{"formula": "HfPdNiGa", "sg": "F-43m, No. 216", "xc": "WC", "remark": "doubtful: it includes the strain energy of another functional's geometry", "ΔE_f [eV/atom]": -0.63}
{"formula": "Sr2Pt4Si3", "sg": "I-4m2, No. 119", "case": "-3% (100) biaxial strain", "xc": "DFT (r2SCAN)", "remark": "doubtful: the k-mesh, or the interpolation on it, may be too coarse", "optical reflectance for 589 nm light [%]": 47.48, "optical constant n at 589 nm": 2.423, "589 nm extinction coefficient": 2.596}
{"formula": "BaIn6Si2", "sg": "P4/mmm, No. 123", "xc": "optPBE-vdW", "DOS near E_F (about ±0.2 eV) [states/eV per atom]": 0.561}
{"formula": "MnInSi", "sg": "Pnma, No. 62", "xc": "DFT (r2SCAN)", "ΔE_f [eV/atom]": 0.40}
{"formula": "SiSSe", "sg": "P21/c", "case": "+2% uniaxial strain along [001], other dimensions held", "xc": "rev-vdW-DF2", "remark": "doubtful", "hole eff. mass (directional harmonic avg.) [m_e]": 1.576}
{"formula": "Ti4RhCo3", "sg": "P4/mmm, No. 123", "xc": "TASK", "calculated energy gap [eV]": 0.00}
{"formula": "Mn3B7O13Br", "sg": "F-43c, No. 219", "case": "120° magnetically ordered state", "xc": "DFT (r2SCAN)", "magnetic moment per atom [μB per atom]": 0.00}
{"formula": "Ni3CuAl2", "sg": "P3m1, No. 156", "case": "-1.2% (11-20) biaxial strain", "xc": "DFT (r2SCAN)", "out-of-plane strain normal to (11-20) [%]": 1.102}
{"formula": "Pd3TeSSe4", "sg": "P3m1, No. 156", "xc": "r²SCAN-L", "DOS near E_F (about ±0.2 eV) [states/eV per atom]": 0.434}
{"formula": "ordered Hf0.5Zr0.5Pt6In", "sg": "I4/mmm, No. 139", "xc": "rMS-RPBEl", "DOS near E_F (about ±0.4 eV) [states/eV per atom]": 0.470}
{"formula": "silicon disulfide", "sg": "P2_1/c, No. 14", "xc": "DFT (LDA)", "calculated direct band gap [eV]": 2.828}
{"formula": "C9H3BCl4F2N2", "sg": "P-1, No. 2", "case": "under an applied pressure of 1.5 GPa", "xc": "HSE06+D3(BJ)", "mean atomic volume [Å³ per atom]": 12.5, "observed": "C9H3BCl4F2N2 (P-1) at ambient pressure: volume = 13.74 Å³/atom (90 K, diffraction)"}
{"formula": "sulphur", "sg": "P2_1/c, No. 14", "case": "under an applied pressure of 1.5 GPa", "xc": "MACE-MPA-0+D3(BJ) (machine-learned potential)", "mean atomic volume [Å³ per atom]": 23.7, "observed": "S (Fddd) at ambient pressure: volume = 25.76 Å³/atom (298 K, diffraction)"}
{"formula": "Pb4Cd2Se5Te", "sg": "P-3m1", "xc": "PET-OMat-S (machine-learned potential)", "remark": "without LO-TO splitting", "highest Γ-point phonon frequency [cm^-1]": 144}
{"formula": "MgHg2ZnSe4", "sg": "Aem2", "xc": "MACE-MPA-0 (machine-learned potential)", "mean atomic volume [Å³ per atom]": 28.0}
{"formula": "Zr2WRu3Si3", "sg": "Amm2, No. 38", "xc": "DFT (r2SCAN)", "mean atomic volume [Å³ per atom]": 15.2}
{"formula": "ScMn2Sn2", "sg": "I4/mmm, No. 139", "xc": "DFT (r2SCAN)", "remark": "not the ground state; doubtful", "ΔE_f [eV/atom]": -0.17}
{"formula": "CsRuO3", "sg": "R-3m, No. 166", "xc": "PBEsol+DMFT", "long-time d-shell moment in the paramagnet (maximum over sites) [Bohr magnetons]": 0.259, "largest instantaneous d-shell magnetic moment [Bohr magnetons]": 1.618, "quasiparticle mass renormalization": 1.252}
{"formula": "PbTi2SnO6", "sg": "Fm-3m, No. 225", "xc": "hybrid DFT (HSE06)", "calculated direct band gap [eV]": 2.288}
{"formula": "CaNiSi2", "sg": "P63/mmc", "case": "+2% uniaxial strain along [0001]", "xc": "DFT (r2SCAN)", "lattice constant a [angstrom]": 3.848, "unit-cell edge length c [angstrom]": 10.90, "density [g cm⁻³]": 3.680, "average nearest-neighbour interatomic distance [angstrom]": 2.497, "smallest first-neighbour distance of silicon [angstrom]": 2.318, "longest center-to-vertex distance in the Si coordination polyhedron [angstrom]": 2.587}
{"formula": "Mg2Pd5P2", "sg": "P4/mmm", "xc": "r²SCAN+rVV10", "mean atomic volume [Å³ per atom]": 15.2}
{"formula": "Mg3S2Te", "sg": "Immm, No. 71", "xc": "DFT (PBEsol)", "incompressibility [GPa]": 65}
{"formula": "CaB2Te4", "sg": "I4/m", "xc": "PET-OMAD-S (machine-learned potential)", "C44 [GPa]": 3.14, "ν_H": 0.321}
{"formula": "ScHfNO2", "sg": "I2_12_12_1, No. 24", "case": "-1% (001) biaxial strain", "xc": "mBJ", "calculated energy gap [eV]": 3.56}
{"formula": "La3NOS2", "sg": "C2/m, No. 12", "xc": "DFT (PBEsol)", "remark": "doubtful", "hole eff. mass (directional harmonic avg.) [m_e]": 2.733}
{"formula": "C8H9N3O2S2", "sg": "P-1, No. 2", "xc": "rVV10", "incompressibility [GPa]": 16}
{"formula": "ordered In0.25Sc0.75N", "sg": "R3m, No. 160", "xc": "DFT (r2SCAN)", "CBM effective mass [m_e]": 0.32}
{"formula": "CoNi2Sn3", "sg": "P-3m1, No. 164", "xc": "DFT (r2SCAN)", "density [g cm⁻³]": 9.535, "average nearest-neighbour interatomic distance [angstrom]": 2.712, "lattice constant a [angstrom]": 4.437, "unit-cell edge length c [angstrom]": 5.439, "average nearest-neighbor distance at the 8-coordinate Sn site [angstrom]": 2.718}
{"formula": "CdSbS2Cl", "sg": "C2/m, No. 12", "xc": "DFT (r2SCAN)", "calculated energy gap [eV]": 1.92}
{"formula": "Ti2Ir2Co2CdGa", "sg": "P-4m2, No. 115", "xc": "DFT (r2SCAN)", "remark": "doubtful: the run may have ended in a false, metastable or unconverged electronic or spin state", "ΔE_f [eV/atom]": -0.45}
{"formula": "Li2SnGeS4", "sg": "Cm", "case": "-1.5% biaxial strain in the (100) plane", "xc": "SCAN+rVV10", "remark": "doubtful", "hole eff. mass (directional harmonic avg.) [m_e]": 0.619}
{"formula": "CHN", "sg": "I4mm, No. 107", "case": "under an applied pressure of 4 GPa", "xc": "HSE06+D3", "mean atomic volume [Å³ per atom]": 10.3}